Simulation summary

plumbous bromide in P6₃mc, No. 186 was studied in HSE06, where its theoretical minimum direct energy gap equals 3.405 eV. Experimentally, PbBr2 (Pnma) has a band gap of 4.1 eV (8 K, two-photon excitation spectroscopy).

ordered CdS₀.₅Se₀.₅ in P4̄m2, No. 115 (+3% (001) biaxial strain) was studied in GW (G0W0@LDA), where its theoretical minimum direct energy gap equals 1.358 eV.

Within PBE0, ZrSi2N4 in Pm is found to have a theoretical minimum direct energy gap of 4.187 eV.

La2Y2Lu2O9 in P3m1 was studied in LDA, where its theoretical minimum direct energy gap equals 3.607 eV.